SnPtS4 [#10] by GW (G₀W₀@PBE) -> calculated band gap 1.54 eV
SrCrI6O18 [#146] by PBE+U -> magnetic moment 0.08 μB per atom
RuSbAs [#31], ε_biax = -1% in the (010) plane by PBE -> volume 19.2 Å³ per atom
La2BiAlO6 [#123] by r2SCAN -> volume 14.1 Å³ per atom
zinc-blende CuCl [F-43m], -0.75% biaxial strain in the (110) plane by revPBE -> calculated smallest direct gap 0.623 eV; vs measured: unstrained CuCl (F-43m): band gap 3.4 eV (4 K)
Ge3Si3N8 [R3] by PBEsol (remark: doubtful: it includes the strain energy of another functional's geometry) -> formation energy -0.64 eV per atom
cubic BaZrO3 [#221], biaxially strained by +1.5% in the (001) plane, cell otherwise fixed by LDA (remark: without LO-TO splitting) -> highest zone-center phonon 510 cm⁻¹; vs measured: unstrained BaZrO3 (cubic perovskite, Pm-3m): highest zone-centre phonon 520 cm⁻¹ (ceramic, IR spectroscopy)
BeSeO4 [#82] by r2SCANh -> calculated band gap 6.17 eV
MgZn2O3 [C2/m] by PBE -> calculated smallest direct gap 1.819 eV; vs measured: MgZn2O3 (alloy, P63mc): band gap 3.99 eV (film, optical transmission)
Ti3Pd4NiSi8 [Pm], -1.5% uniaxial strain along [100] by PET-OMat-S (machine-learned potential) -> energy relative to the unstrained cell 1.235 meV/atom, uniaxial stress, positive in tension -1.824 GPa
AgBiO2 [#12], +1.2% [001] uniaxial strain by HSE06@PBE -> calculated smallest direct gap 3.055 eV
Ni2PAs [P-6m2], +3% biaxial strain in the (0001) plane by LDA -> volume 13.1 Å³ per atom
ZrSiS [#129], ε_biax = +0.8% in the (110) plane by PET-MAD-S 1.6 (machine-learned potential) -> energy relative to the unstrained cell 1.710 meV/atom, mean in-plane stress, positive in tension 2.025 GPa
HfZr [#187], ε_biax = -1.5% in the (0001) plane by PET-OMat-S (machine-learned potential) -> volume 22.5 Å³ per atom
SrHfO3 [#127], ε_biax = -4.5% in the (110) plane by PBEsol (remark: without LO-TO splitting) -> highest zone-center phonon 862 cm⁻¹
HfMoN2 [#164] by PBE -> formation energy -0.85 eV per atom
Al4PAs3 [#25], ε_biax = -2.4% in the (001) plane by PBEsol+D3(BJ) -> energy relative to the unstrained cell 9.213 meV/atom, mean in-plane stress, positive in tension -2.912 GPa
As4SeS [Pc] by vdW-DF-cx -> volume 22.4 Å³ per atom
Al6P5As [#25] by GFN1-xTB (tight binding) -> volume 21.4 Å³ per atom
FeNiO4, sheet by PBE -> density of states within about 0.2 eV of the Fermi level 0.358 states/eV per atom, spin polarisation near the Fermi level -99.97 %, largest spin moment on one atom 1.928 μB
Na3SbS4 [I-43m] by r2SCAN -> formation energy -0.95 eV per atom
Pb3SnTi2O9 [#99] by PBE -> volume 14.5 Å³ per atom
InGaScAlO6 [Cm], +1.2% biaxial strain in the (001) plane by PBEsol -> hole mass (harmonic mean over directions) 2.642 m_e, energy relative to the unstrained cell 2.891 meV/atom, mean in-plane stress, positive in tension 3.521 GPa
CdBe4STe4 [#44] by PBEsol -> electron effective mass 0.35 electron masses